DFT results

| formula | symmetry | case | theory | remark | result | experimental value |
|---|---|---|---|---|---|---|
| C2Ge2PbSi3 | P3m1, #156 | at a pressure of 6 GPa | rev-vdW-DF2 | - | unit-cell parameter a 3.134 Å; length of lattice vector c 14.64 Å; D_calc 6.145 g/cm3; mean nearest-neighbor separation 2.137 Å; min. Pb–1NN distance 2.416 Å; longest Pb bond length in the first coordination shell 2.416 Å | - |
| AlScTa2O8 | I-4 | - | PBE | - | heat of formation -2.98 eV atom⁻¹ | - |
| NbTaTe4 | P-6m2, #187 | (0001) biaxial strain, ε = +2% | rev-vdW-DF2 | - | volume 27.7 Å^3/atom | - |
| NiPtSn2Zr2 | R3m, #160 | - | MACE-MPA-0 (machine-learned potential) | - | single-crystal elastic constant C44 58.53 GPa | - |
| strontium titanium trioxide | P4mm, #99 | (001) biaxial strain, ε = -0.8% | rigid-ion Morse (force field) | doubtful; without LO-TO splitting | highest Γ-point phonon frequency 704 1/cm | unstrained SrTiO3 (cubic perovskite, Pm-3m): highest zone-centre phonon = 546 cm⁻¹ (earlier experimental reports) |
| Au2CuSn3 | C2/m | -2.4% biaxial strain in the (100) plane | PBEsol | - | volume 20.6 Å^3/atom | - |
| As4Mo3Nb | Pm, #6 | - | PBEsol | - | unit-cell parameter a 5.987 Å; unit-cell parameter b 3.378 Å; length of lattice vector c 6.431 Å; D_calc 8.688 g/cm3; mean nearest-neighbor separation 2.529 Å; lattice angle β of the conventional cell 90.20 deg | - |
| K2ZnSiH8 | P3m1 | on the lattice of Ag2ZnSiH8 | r2SCAN+D3(BJ) | - | computed band gap 0.41 eV | - |
| Au3CuSn4 | P2/m, #10 | -2.4% biaxial (010) strain at constant perpendicular cell length | PBE+D3 | - | N(E) within ~0.2 eV of EF 0.321 states/eV per atom | - |
| SnGe5Se6 | Pm | +1% biaxial strain in the (001) plane, other dimensions held | PBEsol | - | energy difference ΔE with respect to the unstrained lattice 1.914 meV per atom; mean biaxial stress (tension positive) 1.298 GPa | - |
| InGaSe2 | R3m | - | HSE06@PBE | - | computed band gap 0.95 eV | - |
| AlGa2InO6 | R3, #146 | +1.5% biaxial (0001) strain at constant perpendicular cell length | HSE06@PBE | - | computed direct gap Eg,dir 3.779 eV | - |